Calculated properties

ruthenium silver germanide (Ru<sub>2</sub>AgGe) in #194
functional: r²SCAN
ρ: 10.70 g/cm³
decomposition energy ΔE<sub>d</sub> (compound minus competing phases): 372 meV/atom
cohesion energy: 4.60 eV per atom
DOS at the Fermi level: 0.71 per eV per atom

HfB12 in Fm-3m
functional: r²SCAN
heat of formation: -0.20 eV per atom

ScGe<sub>3</sub>N<sub>5</sub> in #62
functional: r²SCAN
heat of formation: -0.56 eV per atom

lanthanum cobalt sulfide (La<sub>2</sub>Co<sub>2</sub>S<sub>5</sub>) in #166
functional: r2SCAN+rVV10
total magnetic moment per atom: 0.00 Bohr magnetons per atom

Ag<sub>2</sub>RhSiSe<sub>5</sub> in #12
functional: HSE06+D3
calculated VBM–CBM gap: 1.39 eV

zirconia in #205, (111) surface plane
functional: r²SCAN
surface energy γ: 0.87 J/m^2
lab value: ZrO2 (monoclinic, P21/c): mean surface energy = 3.4 J/m² (surface enthalpy, anhydrous surface, averaged over facets, calorimetry on nanoparticles)

TiFeGe in P-62m, double counting: fixed, bands: r2scan, kelvin: 600
functional: r2SCAN+DMFT at 600 K with a fixed double counting, paramagnetic
band gap of the paramagnetic state from DMFT: 0.0 eV
largest long-lived local moment along one axis in paramagnetic DMFT: 0.93 μB
max. local √⟨m_z²⟩ (DMFT): 1.91 μB

calcium gallium arsenide (CaGa<sub>2</sub>As<sub>2</sub>) in #166
functional: r2SCAN+rVV10
calculated VBM–CBM gap: 0.17 eV

GeMo2N4 in Aea2
functional: r²SCAN
total magnetic moment per atom: 0.00 Bohr magnetons per atom

Ta-Mn-Co-Al compound Ta<sub>4</sub>Mn<sub>5</sub>CoAl<sub>2</sub> in #38
functional: r²SCAN
self-consistent r2SCAN anisotropy field: 21.0 T
magnetic hardness parameter κ (self-consistent r2SCAN): 7.04
upper bound on the magnetic energy product calculated self-consistently with r²SCAN: 9 kJ/m³
r2SCAN saturation magnetization μ_0M_s: 0.21 T

Fe-Rh-Pd compound Fe<sub>4</sub>Rh<sub>3</sub>Pd in #123, (301) surface plane
functional: r²SCAN
surface energy γ: 2.05 J/m^2

As2Se3 in C2/m
functional: r2SCAN+D4
volume per atom: 24.4 Å3/atom
lab value: volume = 23.13 Å³/atom (diffraction)